Calculated properties

Formula & Symmetry & measured & Theory & Formation energy per atom [eV atom⁻¹] \\
\hline
KNa$_2$Tl & Fm-3m, No. 225 & - & r²SCAN & -0.04 \\
NaLi$_2$N & Fm-3m, No. 225 & - & r²SCAN & -0.04 \\
dipotassium triselenide & Pnma, No. 62 & - & r²SCAN & -0.95 \\
Fe$_5$O$_7$ & Cm, No. 8 & - & r2SCAN+U & -1.55 \\
beta-Ga2Se3 & Cc & Ga2Se3 (phase not stated): formation enthalpy = -406 kJ/mol & r2SCAN+D3 & -0.70 \\
Fe$_6$CuInH$_2$ & Fm-3m, No. 225 & - & r²SCAN & 0.10 \\
Ni2SiP3 & Pm & - & r²SCAN & -0.36 \\
GeNb$_2$O$_7$ & C2/c, No. 15 & - & r²SCAN & -2.52 \\
BaGeF4 & C2/m & - & r2SCAN+rVV10 & -3.29 \\
Fe3AuN & Pm-3m & - & r²SCAN & -0.08 \\
LuY$_2$O$_4$Br & Cmcm, No. 63 & - & PBEsol & -3.39 \\
Ag$_5$Te$_2$S & Fmmm, No. 69 & - & PBE & -0.03 \\
lithium tetrafluoroberyllate & I-42d, No. 122 & Li2BeF4 (R-3): formation enthalpy = -2273 kJ/mol (298 K, Kubaschewski's thermochemical tables) & r²SCAN & -3.32 \\
LiScAsH & P-6m2 & - & PBE & -0.77 \\
KSr$_2$GdTe$_4$ & I4/mmm, No. 139 & - & r2SCAN+rVV10 & -1.78 \\
LiMn$_2$FeF$_8$ & P-1, No. 2 & - & r2SCAN+U & -2.87 \\